DFT results

1. Al2B3N5 in R3m, (0001) in-plane biaxial strain of -2.25%, no out-of-plane cell relaxation: hybrid DFT (HSE06) calculated minimum direct band gap 4.879 eV
2. ZnAl2SiN4 in I-42m: hybrid DFT (HSE06) calculated minimum direct band gap 4.758 eV
3. Hf2ZrS3Se3 in P3m1, under an applied pressure of 1 GPa: DFT (LDA) (remark: doubtful: the gap is so narrow that the bands may be crossed or inverted) calculated minimum direct band gap 0.807 eV
4. scheelite-type calcium molybdate, under uniaxial strain of +2% in the [001] direction: DD-r2SCANH calculated minimum direct band gap 6.135 eV [experiment: unstrained CaMoO4 (I41/a): band gap = 4.76 eV (single crystal, optical absorption edge)]
5. NaMgAs in F-43m: hybrid DFT (HSE06) calculated minimum direct band gap 1.714 eV
6. InAl5AsSb5 in P3m1, (11-20) plane strained biaxially by +3%: HISS calculated minimum direct band gap 1.123 eV, energy relative to the unstrained structure 20.00 meV/atom, mean in-plane stress σ∥ (positive = tensile) 3.591 GPa
7. AuGaSe2 in P42/m, +2% biaxial strain in the (110) plane: SCAN0 calculated minimum direct band gap 4.649 eV
8. InGa6P5As2 in R3m: hybrid DFT (HSE06) calculated minimum direct band gap 1.302 eV
9. AgTlTe in Pnma: DFT (r2SCAN) calculated minimum direct band gap 0.978 eV
10. Mg2BN2Br in C2/c: WC calculated minimum direct band gap 3.607 eV
11. Co2SbAsS2 in P21, under uniaxial strain of +3% in the [001] direction: HISS calculated minimum direct band gap 2.123 eV, energy relative to the unstrained structure 12.25 meV/atom, axial stress under uniaxial loading (tensile positive) 8.272 GPa
12. Pb4Zn2S3Se3 in P3m1: hybrid DFT (HSE06) calculated minimum direct band gap 1.958 eV
13. Sc2AlGaN4 in C2/m: DFT (LDA) calculated minimum direct band gap 1.505 eV
14. GaAl4As4Sb in Imm2: evGW0@r2SCAN calculated minimum direct band gap 1.967 eV
15. Al2BAs3 in P3m1, under uniaxial strain of -1% in the [0001] direction: hybrid DFT (HSE06) calculated minimum direct band gap 1.196 eV
16. CaYAgS3 in C2/m: DFT (LDA) calculated minimum direct band gap 0.613 eV
17. TiAs2O6F2 in P-3, at the lattice parameters of TiP2O6F2: r2SCAN+D3(BJ) calculated minimum direct band gap 3.844 eV
18. CsH2I in Pmmn, (001) in-plane biaxial strain of +2.4%, no out-of-plane cell relaxation: GW (G₀W₀@LDA) calculated minimum direct band gap 6.548 eV
19. B1 cadmium sulfide, under uniaxial strain of +0.5% in the [110] direction: GW (G₀W₀@r2SCAN) calculated minimum direct band gap 2.709 eV [experiment: unstrained CdS (P63mc): band gap = 2.42 eV (bulk)]
20. Ca2AsPS6 in R3, (0001) plane strained biaxially by -1%: HSE06+D3 calculated minimum direct band gap 3.569 eV, energy relative to the unstrained structure 1.502 meV/atom, mean in-plane stress σ∥ (positive = tensile) -0.869 GPa
21. Ga3Al2AsSb4 in Imm2: hybrid DFT (HSE06) calculated minimum direct band gap 0.974 eV
22. Ba2SrSeO6 in Fm-3m: r2SCANh calculated minimum direct band gap 4.248 eV
23. Be2CuGaTe4 in I-42m: DD-r2SCANH calculated minimum direct band gap 2.377 eV
24. KTlIn2Cl4 in P2/m: r2SCAN+rVV10 calculated minimum direct band gap 2.050 eV
25. Tl2NaIrF6 in Fm-3m, at the lattice parameters of K2NaIrF6: DFT (PBEsol) calculated minimum direct band gap 1.609 eV
26. Li2Mg2TlGaO6 in C2: LAK calculated minimum direct band gap 2.943 eV
27. CsZn2GaSe4 in I222: DD-r2SCANH calculated minimum direct band gap 3.445 eV
28. GaN (gallium nitride) in R3m: r2SCAN+D4 calculated minimum direct band gap 2.237 eV [experiment: GaN (P63mc): band gap = 3.5 eV (bulk)]
29. Fr6H2BrCl3 in Cm, (100) plane strained biaxially by +1.5%: DFT (PBEsol) calculated minimum direct band gap 2.619 eV
30. R-phase bismuth ferrite: PBEsol0 calculated minimum direct band gap 4.319 eV, largest atomic spin magnetic moment 4.042 μ_B [experiment: ordered moment = 3.9 μB (for Fe, give or take 0.2, including the spin that spreads onto neighbouring oxygen, at 5 K, by inelastic neutron scattering, on a single crystal)]
31. orthorhombic CsPbBr3 in Pnma, +2.4% uniaxial strain along [100]: DFT (r2SCAN) calculated minimum direct band gap 3.418 eV
32. palmierite-type Ba3Nb2O8 in R-3m: DFT (r2SCAN) calculated minimum direct band gap 5.394 eV